At the GGA-PBE level, Ba$_2$SrSn$_3$O$_9$ [Cmmm] (remark: without LO-TO splitting) shows a highest optical phonon frequency at Γ of 716 cm-1.
According to SevenNet-0 (machine-learned potential), a sheet of CoCl2 (remark: without LO-TO splitting) has a highest optical phonon frequency at Γ of 225 cm-1.
According to GGA-PBEsol, Hf$_2$ZrTiS$_8$ [P$\bar{4}$2m] (remark: without LO-TO splitting) has a highest optical phonon frequency at Γ of 384 cm-1.
According to SevenNet-l3i5 (machine-learned potential), Li2BiNbS6 [R3] (remark: without LO-TO splitting) has a highest optical phonon frequency at Γ of 345 cm-1.
At the PET-OMat-S (machine-learned potential) level, delafossite CuInO$_2$ ((10$\bar{1}$0) plane strained biaxially by -1%) (remark: without LO-TO splitting) shows a highest optical phonon frequency at Γ of 645 cm-1. Measurements on unstrained CuInO2 (3-layer polytype, R-3m) find a highest zone-centre phonon of 678 cm⁻¹ (powder, Raman).
At the SevenNet-l3i5 (machine-learned potential) level, Al$_2$S$_3$ [R$\bar{3}$c] ((0001) plane strained biaxially by +2%) (remark: without LO-TO splitting) shows a highest optical phonon frequency at Γ of 397 cm-1.
According to rVV10, Bi5PSe3Te3 [P3m1] (remark: without LO-TO splitting) has a highest optical phonon frequency at Γ of 236 cm-1.
At the GGA-PBEsol level, rhombohedral Sb [R-3m] (-2% biaxial strain in the (0001) plane) (remark: without LO-TO splitting) shows a highest optical phonon frequency at Γ of 134 cm-1. In the lab, unstrained Sb (rhombohedral beta-phase (grey arsenic type), R-3m) shows a highest zone-centre phonon of 149.2 cm⁻¹ (Raman spectroscopy).